DFT results

According to r²SCAN, SiCN2 (space group Pmn21) (+3% biaxial strain in the (001) plane) has an atomic volume of 9 Å3/atom. According to r²SCAN, LaCN2I (space group P21/m, #11) has a mean bond length at the I site for 16-fold coordination of 3.533 angstrom. According to r2SCAN+rVV10, Ta2CrTiMn2 intermetallic (space group C2/m, #12) (remark: doubtful) has a magnetization M of 0.3 μB/atom. According to r²SCAN, K2CdThTe4 (potassium cadmium thorium telluride) (space group P2/m, #10) has an electron effective mass m* of 0.54 mₑ. According to MACE-MPA-0 (machine-learned potential), Ca2PdAuP2 (space group P-6m2) has a G_Hill of 32.62 GPa, an E_Hill of 85.87 GPa, a second-order elastic constant C11 of 156.4 GPa, a second-order elastic constant C12 of 84.36 GPa, a second-order elastic constant C13 of 49.25 GPa and a second-order elastic constant C33 of 81.44 GPa. According to rVV10, ZrTiSe4 (zirconium titanium selenide) (space group P2/m, #10) (-2% strain applied along the [010] axis) has an atomic volume of 24 Å3/atom. As measured, unstrained ZrTiSe4 (P2/m) has a volume of 23.13 Å³/atom (diffraction). At the PBEsol level, Ti2C (titanium carbide) (space group Pbcn, #60) shows an electronic density of states near the Fermi level (within about 0.4 eV) of 0.772 states/eV per atom and a relative energy vs. the Fd-3m polymorph of 56.78 meV per atom. According to r²SCAN, SrCa2SSe2 (space group Immm) (-3.6% biaxial strain in the (001) plane) has a lowest optical-branch frequency at the BZ center (negative for an imaginary mode) of 111.9 1/cm, a relative permittivity εr (electronic contribution, averaged over directions) of 4.933 and a zero-frequency electronic refractive index (directional average) of 2.221. At the r²SCAN level, MgO (magnesium oxide) (space group P42/mnm, #136) (remark: doubtful: differences from other cells or methods may come from unequal k-meshes, smearings or other settings; without LO-TO splitting) shows a maximum zone-center phonon frequency (no LO-TO splitting) of 635 1/cm. In experiments on MgO (rocksalt, Fm-3m), the highest zone-centre phonon is 401 cm⁻¹ (powder, IR absorption). According to PBEsol, Mg2HfTiO6 (magnesium hafnium titanium oxide) (space group R3, #146) has a calculated energy band gap of 3.7 eV. At the r²SCAN level, BaN6 (barium nitride) (space group P21/m, #11) (remark: doubtful: two programs disagree under PBEsol) shows a formation energy per atom of -0.2 eV atom⁻¹. Measurements on it find a formation enthalpy of -5.3 kcal/mol. According to HSE06, Zr4Ta4CuAu3 (space group I4mm) has an electronic density of states near the Fermi level (within about 0.4 eV) of 0.644 states/eV per atom. According to r2SCAN-L, Pt2Pd3 intermetallic (space group I4/mmm, #139) (under biaxial strain of +0.5% in the (110) plane) has an electronic density of states near the Fermi level (within about 0.2 eV) of 2.015 states/eV per atom, an E_strained − E_unstrained of 0.333 meV per atom and an average in-plane normal stress (+ tensile, − compressive) of 0.708 GPa. At the PBEsol level, Ra2CdSeO6 (space group Fm-3m) shows a longitudinal wave speed cL in a polycrystal of 4.725 km/s, a transverse elastic wave velocity in the polycrystal of 2.558 km/s and an elastic Debye temperature θD of 352.1 K. At the LDA level, LiO (lithium oxide) (space group P42/mnm, #136) (under biaxial strain of -3% in the (001) plane) shows an atomic volume of 9 Å3/atom. In the lab, unstrained LiO (P63/mmc) shows a volume of 8.47 Å³/atom (diffraction). According to LDA, scheelite-type ZrGeO4 (under biaxial strain of +1.5% in the (001) plane) has a calculated smallest valence-to-conduction band gap at the same k-point of 3.797 eV. At the PBEsol level, SrScPt2Zn (space group I-4m2) (remark: without LO-TO splitting) shows a maximum zone-center phonon frequency (no LO-TO splitting) of 255 1/cm. At the HSE06 level, Mg3ZnO4 (magnesium zinc oxide) (space group C2/m, #12) (under biaxial strain of -1.6% in the (010) plane) shows a calculated smallest valence-to-conduction band gap at the same k-point of 5.760 eV. At the HSE06 level, MgIrZn2 intermetallic (space group I4/mmm, #139) shows a formation energy per atom of -0.3 eV atom⁻¹. At the HSE12 level, MgCdVO4 (magnesium cadmium vanadium oxide) (space group Cm, #8) shows a calculated energy band gap of 3.9 eV. At the HSE06 level, CaBiS3 (calcium bismuth sulfide) (space group C2/m, #12) (at the lattice parameters of CaBiSe3) (remark: doubtful: it relaxed to a cell whose proportions differ from the given one's by over 8%; without LO-TO splitting) shows a maximum zone-center phonon frequency (no LO-TO splitting) of 452 1/cm. According to r²SCAN, TiSe2 (titanium selenide) (space group Pbca, #61) has a ρ_calc of 5.599 g/cc, a mean nearest-neighbor separation of 2.505 angstrom, an a-axis lattice constant of 6.191 angstrom, a lattice constant b of 12.28 angstrom, a lattice parameter c of 6.425 angstrom and a mean distance between the titanium site and the 7 closest atoms of 2.644 angstrom. Measurements on TiSe2 (hexagonal, P-3m1) find a density of 5.26 g/cm³. According to r²SCAN, NaLiZnSe2 (sodium lithium zinc selenide) (space group P3m1, #156) has an electron effective mass m* of 0.17 mₑ. According to HSE06, Sc2Au3Zn intermetallic (space group P-3m1, #164) has a lowest optical-branch frequency at the BZ center (negative for an imaginary mode) of 31.44 1/cm. According to r²SCAN, ScHf3N4 (space group Cmmm) has a λe-ph of 0.648 and an electron mean free path (EMFP) at 300 K of 6.135 nm. At the PET-OMAD-S (machine-learned potential) level, ScGe2 (scandium germanide) (space group Cmcm, #63) (+3.6% strain applied along the [001] axis) (remark: without LO-TO splitting) shows a maximum zone-center phonon frequency (no LO-TO splitting) of 259 1/cm. At the PET-OMat-S+D3(BJ) (machine-learned potential) level, BeCu2Br4 (space group I-42m) shows a bulk modulus B of 32 GPa. According to LDA, NbW3CN3 (space group Pmm2, #25) has an atomic volume of 10 Å3/atom. According to PET-OMAD-S (machine-learned potential), ZrNiCuAl (space group F-43m) (remark: without LO-TO splitting) has a maximum zone-center phonon frequency (no LO-TO splitting) of 272 1/cm. According to LDA, Cd2MgSeTe2 (space group Imm2) has a formation energy per atom of -0.6 eV atom⁻¹. At the LDA level, SnGeBi2Te5 (space group R3m) (remark: doubtful: it includes the strain energy of another functional's geometry) shows a formation energy per atom of -0.2 eV atom⁻¹. According to HSE06+D3(BJ), cinnabar-type HgSe has a calculated energy band gap of 1.2 eV. In the lab, HgSe (F-43m) shows a band gap of 0.0 eV (zero-gap material).